Calculated properties

At the r²SCAN+rVV10 level, Al1 F6 N1 O1 Zn1 (Pnma, No. 62) shows a magnetic moment per atom of 0.00 Bohr magnetons per atom.
According to r2SCAN, Al6 Ge1 Sc3 Zn2 (Pmmm, No. 47) has a phonon-limited resistivity at room temperature along the most conductive direction (r2SCAN) of 10.98 μΩ-cm, a maximum-to-minimum directional resistivity ratio from the r²SCAN functional of 1.07, a Ziman resistivity ρ$_{e}$-ph at T = 77 K (r²SCAN) of 1.26 μΩ-cm, a phonon-limited (1/ρ)(dρ/dT) at room temperature from r2SCAN of 0.388 % per K, a Drude momentum relaxation time at room temperature calculated with r²SCAN of 15.8 fs and an intraband plasma energy at the r2SCAN level of 5.24 eV.
At the r²SCAN+U level, Ca2 Ni1 O6 Sb1 (P$\bar{1}$, No. 2) shows a bulk modulus K of 150 GPa.
According to r2SCAN, K2 Ni1 P2 (Cmcm, No. 63) has a bulk modulus K of 27 GPa.
At the r²SCAN+rVV10 level, the (01$\bar{1}$2) facet of Al2 As1 Ge1 K1 (P$\bar{3}$m1, No. 164) shows an E$_{surf}$ of 0.54 J/m².
According to HSE06 fit to orders, Monte Carlo, Br4 Cl2 Fe4 O10 Pb1 Sr6 (P$\bar{4}$m2, No. 115) (couplings: orders-hse06, transition: Néel, kelvin: 300) (remark: classical, and 631 K with the quantum factor) has a T_N (HSE06, fit to magnetic configurations) of 451 K.
According to HSE06, Lu2 Po1 S2 (Immm, No. 71) has a theoretical smallest direct band-gap energy E$_{g}$,dir of 2.40 eV.
In experiments on TiSi2 (Fddd), the bulk modulus is 148.9 GPa (single crystal, Hill average of Nakamura's measured elastic constants). According to r2SCAN, hexagonal C40 titanium disilicide has a bulk modulus K of 151 GPa.
At the r2SCAN level, Cu2 Ga1 Li3 Mg1 Si1 (P$\bar{4}$m2, No. 115) shows a bulk modulus K of 72 GPa.
At the Boltzmann equation in PET-MAD, on a structure that the potential relaxed and DFT didn't level, Cu1 Ga1 P2 Zn1 (P$\bar{4}$m2, No. 115) (temperature: 300) shows a relative weight of the Wigner coherence term in κ$_{lat}$ at room temperature (BTE with an ML interatomic potential) of 5.45 %, a fractional four-phonon scattering rate Γ$_{4}$/Γ$_{tot}$ of heat-carrying phonons at room temperature from the Boltzmann transport equation (BTE) using an ML interatomic potential of 18.7 %, a phonon mean-free-path at a normalised accumulated thermal conductivity of 0.5 at room temperature (Peierls–Boltzmann equation, ML interatomic potential) of 11.8 nm, a lattice thermal conductivity κ$_{a}$ at room temperature (Boltzmann transport, ML potential) of 2.56 W/(m·K), a κ$_{L}$ along b at room temperature (BTE, MLIP) of 2.56 W/(m·K) and a lattice thermal conductivity along the c axis at room temperature (BTE, MLIP) of 2.18 W/(m·K).
At the r²SCANh level, AlNbO4 (I41md) shows a theoretical smallest direct band-gap energy E$_{g}$,dir of 3.50 eV, a mass density of 4.98 g/cm^3 and a formation energy ΔE$_{cp}$ relative to the most competing phases of 59 meV atom⁻¹.
At the r2SCAN level, As1 O16 Sb3 Y4 (C2, No. 5) shows a bulk modulus K of 147 GPa.